Computed values

Crystal	Space group	Case	Method	Remark	Result	experiment
CsMg4PAs2	P4/mmm, #123	at 3 gigapascals	vdW-DF-cx	without LO-TO splitting	maximum zone-center phonon frequency (no LO-TO splitting) 338 cm⁻¹	-
NbRhGe	F-43m	+1% uniaxial strain along [110]	PBEsol	-	E_strain 1.043 meV per atom; longitudinal stress in uniaxial tension (+) or compression (−) 2.116 GPa	-
MgHgZn2S4	R3m, #160	-2.4% (0001) biaxial strain	r2SCAN+D4	-	atomic volume 21 Å³ per atom	-
MgAg2SnTe4	I-4, #82	uniaxially strained by +1.2% along [100]	r²SCAN	-	E_strain 0.341 meV per atom; longitudinal stress in uniaxial tension (+) or compression (−) 0.273 GPa	-
HfCl4	I-42m, #121	-	LDA	-	min. optical phonon freq. at Γ (imag. as negative) 71.15 cm⁻¹	-
ScCoC2	Amm2	-	r²SCAN	-	atomic volume 10 Å³ per atom	-
Zn3CdAl4As4O4	P1, #1	-	PBEsol	-	atomic volume 17 Å³ per atom	-
Pb2SnS3	Immm, #71	+1.5% (010) biaxial strain	AM05	-	E_strain 5.194 meV per atom; mean in-plane normal stress in the tension-positive convention 2.077 GPa	-
Ag2Bi2S3Se	C2, #5	using the Ag2Tl2S3Se cell parameters	evGW0@r2SCAN	-	calculated smallest direct gap 1.121 eV	-
FrCsAt2	P4/mmm	-	PBEsol	-	E_form -1.5 eV per atom	-
BeO	P6_3/m, #176	at 3 gigapascals	r²SCAN	-	lattice parameter along the a axis 6.359 Å; c 2.736 Å; crystallographic density Dx 2.600 g/cm³; mean NN distance 1.568 Å; minimum first-shell distance around O 1.568 Å; largest O–ligand distance in the first coordination shell 1.731 Å	BeO (P63mc) at ambient pressure: density 3.01 g/cm³ (theoretical density)
WVGeSi3	Cm, #8	-	r²SCAN	-	electrical resistivity at 300 K 17 μΩ cm	-
TaNbV3	Cm, #8	-	PBEsol	-	bulk modulus 192 GPa	-
Hf2SSe3	P-1, #2	-	HSE06	-	calculated energy gap 1.2 eV	Hf2SSe3 (alloy, P-3m1): band gap 1.35 eV (300 K, optical absorption edge)
MgCuZn	Pm, #6	-	HISS	-	calculated energy gap 0.0 eV	-
CsLaTi2O6	C2/m, #12	-	r²SCAN	-	atomic volume 17 Å³ per atom	-
Cd4S3Te	R3m, #160	-	vdW-DF2	-	E_form -0.6 eV per atom	-
anti-CdI2-type Ti2O	P-3m1, #164	shear strain of +4.5% between the [11-20] and [1-100] directions	LDA	without LO-TO splitting	maximum zone-center phonon frequency (no LO-TO splitting) 545 cm⁻¹	-
LaLiSTe	R-3m, #166	-0.75% (10-10) biaxial strain	HSE06	-	strain component in the direction normal to (10-10) 0.697 %	-
AuCoS2	R-3m	-	PBEsol	-	bulk modulus 127 GPa	-
TiSiCSn	R3m	-	AM05	-	density of states within about 0.2 eV of the Fermi energy 0.891 states/eV per atom; mean carrier speed at the Fermi energy 1.989 10⁵ m/s; spin polarization near the Fermi level 4.86 %; maximum site-projected spin moment 0.291 Bohr magnetons	-
MgZn3O4	Cmcm	-	HSE06	-	calculated smallest direct gap 3.189 eV	MgZn3O4 (alloy, P63mc): band gap 3.83 eV (film, optical absorption)
anhydrite (CaSO4)	Cmcm, #63	+1.6% strain along the [100] axis, no transverse cell relaxation	PBEsol	-	calculated energy gap 6.0 eV	-
A15 V3Ga	Pm-3n, #223	-	optPBE-vdW	-	min. optical phonon freq. at Γ (imag. as negative) 87.23 cm⁻¹	-